Calculated properties

Task: estimate the LDA+SOC result for PtRu (space group R-3m, No. 166).
Answer: density of states within about 0.2 eV of the Fermi level 1.382 states/eV per atom

Task: estimate the LDA result for LaMn2In2B (space group P4/mmm, No. 123) (in the unit cell of LaRu2In2B).
Answer: density of states within about 0.2 eV of the Fermi level 0.948 states/eV per atom, spin polarisation near the Fermi level 20.20 % and largest spin moment on one atom 2.195 μB

Task: estimate the PBEsol result for Sr2Fe3O5 (space group Immm, No. 71) (in the unit cell of Sr2Cu3O5).
Answer: density of states within about 0.2 eV of the Fermi level 0.419 states/eV per atom, spin polarisation near the Fermi level -68.95 % and largest spin moment on one atom 3.383 μB

Task: estimate the WC result for Y4AuZn (space group P4/mmm, No. 123).
Answer: density of states within about 0.2 eV of the Fermi level 1.446 states/eV per atom

Q: What does HSE06 give for fluorite-type PtSn2 ([110]–[001] shear strain: +6.75%)?
A: The density of states within about 0.2 eV of the Fermi level is 0.289 states/eV per atom, the mean Fermi velocity is 9.810 10⁵ m/s, the energy relative to the unstrained cell is 11.75 meV/atom and the shear stress is 2.483 GPa.

Q: What does TM give for UPtGa5 (space group P4/mmm, No. 123) (remark: not the ground state)?
A: The density of states within about 0.2 eV of the Fermi level is 0.715 states/eV per atom and the spin polarisation near the Fermi level is 43.92 %.

Q: What does PBEsol give for Nb3Ru (space group Pm-3n, No. 223)?
A: The density of states within about 0.2 eV of the Fermi level is 0.724 states/eV per atom.

Q: What does PBEsol+SOC give for Ru3Pt2Ni (space group P3m1, No. 156)?
A: The density of states within about 0.2 eV of the Fermi level is 1.242 states/eV per atom.

Task: estimate the PBEsol result for Ta2Ni3 (space group P4/nmm, No. 129) (-1% biaxial strain parallel to (001)).
Answer: density of states within about 0.2 eV of the Fermi level 0.500 states/eV per atom, energy relative to the unstrained cell 3.184 meV/atom and mean in-plane stress, positive in tension -3.798 GPa

Q: What does PBEsol give for TiPtNiZn (space group I-4m2, No. 119)?
A: The density of states within about 0.2 eV of the Fermi level is 0.655 states/eV per atom and the mean Fermi velocity is 1.546 10⁵ m/s.

Q: What does AM05 give for L12 Ni3Al?
A: The density of states within about 0.2 eV of the Fermi level is 0.939 states/eV per atom, the mean Fermi velocity is 2.329 10⁵ m/s, the spin polarisation near the Fermi level is -36.86 % and the largest spin moment on one atom is 0.240 μB.
In experiments on Ni3Al (Pm-3m), the ordered moment is 0.075 μB (cubic Cu3Au type (L1_2), for Ni, magnetisation).

Task: estimate the WC result for MgHg2SeTe2 (space group Immm) (on the lattice of MgCd2SeTe2).
Answer: density of states within about 0.2 eV of the Fermi level 0.397 states/eV per atom

Task: estimate the PBEsol result for GaIn4AsSb4 (space group R3m, No. 160) (uniaxial [0001] strain of +1%).
Answer: density of states within about 0.2 eV of the Fermi level 0.078 states/eV per atom, energy relative to the unstrained cell 0.724 meV/atom and uniaxial stress, positive in tension 0.726 GPa

Task: estimate the HSE06 result for Fe2Co (space group P-3m1) (+1.2% biaxial strain in the (0001) plane).
Answer: density of states within about 0.2 eV of the Fermi level 0.317 states/eV per atom, spin polarisation near the Fermi level -31.94 % and largest spin moment on one atom 3.015 μB

Q: What does r2SCAN+rVV10 give for PdAu (space group R-3m, No. 166) (+3% biaxial strain parallel to (11-20))?
A: The density of states within about 0.2 eV of the Fermi level is 0.633 states/eV per atom and the mean Fermi velocity is 5.235 10⁵ m/s.

Q: What does rev-vdW-DF2 give for WRh3 (space group Pm-3m, No. 221)?
A: The density of states within about 0.2 eV of the Fermi level is 0.771 states/eV per atom and the mean Fermi velocity is 3.825 10⁵ m/s.

Task: estimate the HSE06 result for Sr2Pt (space group R-3m, No. 166).
Answer: density of states within about 0.2 eV of the Fermi level 0.298 states/eV per atom and mean Fermi velocity 4.590 10⁵ m/s

Task: estimate the PBEsol result for HgRhSi2 (space group P4/nmm, No. 129).
Answer: density of states within about 0.2 eV of the Fermi level 0.300 states/eV per atom

Task: estimate the PBEsol result for CaCu3Si2 (space group P6/mmm, No. 191).
Answer: density of states within about 0.2 eV of the Fermi level 0.362 states/eV per atom, shear modulus (Hill average) 55.35 GPa, Young's modulus (Hill average) 141.1 GPa, elastic constant C11 160.1 GPa, elastic constant C12 68.62 GPa and elastic constant C13 61.58 GPa

Task: estimate the HSE06 result for CaCuAsF (space group P4/nmm, No. 129).
Answer: density of states within about 0.2 eV of the Fermi level 0.180 states/eV per atom

Q: What does HSE06 give for Cr4Mg2CAs (space group P-3m1)?
A: The density of states within about 0.2 eV of the Fermi level is 0.370 states/eV per atom, the spin polarisation near the Fermi level is 7.17 % and the largest spin moment on one atom is 3.987 μB.

Task: estimate the HSE06 result for LaY3Ag2 (space group P4/mmm, No. 123) (uniaxial [110] strain of +2.4%).
Answer: density of states within about 0.2 eV of the Fermi level 0.918 states/eV per atom, energy relative to the unstrained cell 2.858 meV/atom and uniaxial stress, positive in tension 1.454 GPa

Q: What does HSE06 give for Au2NiSn (space group P4/mmm, No. 123)?
A: The density of states within about 0.2 eV of the Fermi level is 0.398 states/eV per atom.

Task: estimate the PBEsol result for ZrFePb2O6 (space group Fm-3m, No. 225).
Answer: density of states within about 0.2 eV of the Fermi level 0.360 states/eV per atom, spin polarisation near the Fermi level -100 % and largest spin moment on one atom 1.601 μB